DFT results

ZrSe (space group P4/nmm) was studied in DFT (PBEsol), where its cell volume per atom equals 19.7 Å³ per atom. Ge5C (space group I-4m2) was studied in DFT (PBEsol), where its cell volume per atom equals 18.8 Å³ per atom. Within DFT (PBEsol), CsK2RbAu2P2 (space group Pm, #6) is found to have a cell volume per atom of 29.8 Å³ per atom. Within r²SCAN+rVV10, Fe2Al3Ga (space group C2, #5) is found to have a cell volume per atom of 12.5 Å³ per atom. In the lab, BaSi2 (P-3m1) at ambient pressure shows a volume of 25.20 Å³/atom (diffraction). trigonal barium disilicide (at 2 gigapascals) was studied in r2SCAN meta-GGA, where its cell volume per atom equals 24.6 Å³ per atom. Within MS1, Sc3C2 (space group P-3m1, #164) is found to have a cell volume per atom of 17.0 Å³ per atom. Cu2VTeS3 (space group Cm) was studied in rVV10, where its cell volume per atom equals 22.7 Å³ per atom. Y4SbS3 (space group I4/mmm, #139) was studied in HSE12s, where its cell volume per atom equals 23.2 Å³ per atom.